First-principles data

compound  symmetry  case  method  mean atomic volume [A^3/atom]  experimental value
thallium indium fluoride TlIn2F7  No. 65  -  r²SCAN+rVV10  15  -
actinium tungsten oxide Ac6WO12  No. 148  -  DFT (r2SCAN)  18  -
Ba2Si3O8 (dibarium trisilicate)  No. 14  -  DFT (r2SCAN)  16  volume = 15.64 Å³/atom (diffraction)
zinc gallium fluoride Zn2GaF7  No. 2  -  DFT (r2SCAN)  11  -
CuAs2O4 (copper(II) metaarsenite)  No. 135  -  r²SCAN+U+rVV10  14  volume = 14.65 Å³/atom (diffraction)
Cu3P (tricopper phosphide)  No. 220  -  DFT (r2SCAN)  13  Cu3P (P63cm): volume = 12.61 Å³/atom (diffraction)
Ca8HgGe15O40  Pm  -  r²SCANh  11  -
Ba10Ca4MnMo5O30  No. 87  -  r²SCAN+U  15  -
indium gallium aluminum arsenide In2GaAlAs4  No. 160  -  r²SCAN+rVV10  25  -
Co6GeSi  No. 166  -  DFT (r2SCAN)  11  -
Sr-Pd-Sn compound SrPd4Sn12  No. 204  -  r²SCAN+rVV10  25  -
MgSnO3 (magnesium metastannate)  No. 163  -  DFT (r2SCAN)  12  -
Cr2GaN MAX phase  -  -  DFT (r2SCAN)  12  -
samarium magnesium germanide Sm2MgGe2  No. 65  -  DFT (r2SCAN)  24  -
Ni10Pd6B  Im-3m  -  DFT (r2SCAN)  12  -
yttrium magnesium nickel oxide Y2MgNiO6  No. 148  -  r²SCAN+U  11  -
mercury aluminum sulfide HgAl2S3  No. 164  -  DFT (r2SCAN)  22  -
potassium copper sulfide K3CuS2  No. 167  -  r²SCAN+rVV10  30  -
L10 PdAu  No. 123  -  DFT (r2SCAN)  16  -
In11GaGe6Te36  P1  no spin  r²SCAN+rVV10  38  -
indium titanium oxide In2Ti5O11  No. 11  -  r²SCAN+U+rVV10  16  -
BaCaSiO4  No. 143  -  DFT (r2SCAN)  15  BaCaSiO4 (P63mc): volume = 13.17 Å³/atom (diffraction)
Cu2GeO3  No. 194  -  hybrid DFT (HSE06)  23  -
potassium scandium sulfide K7Sc15S18  No. 157  -  r²SCAN+rVV10  25  -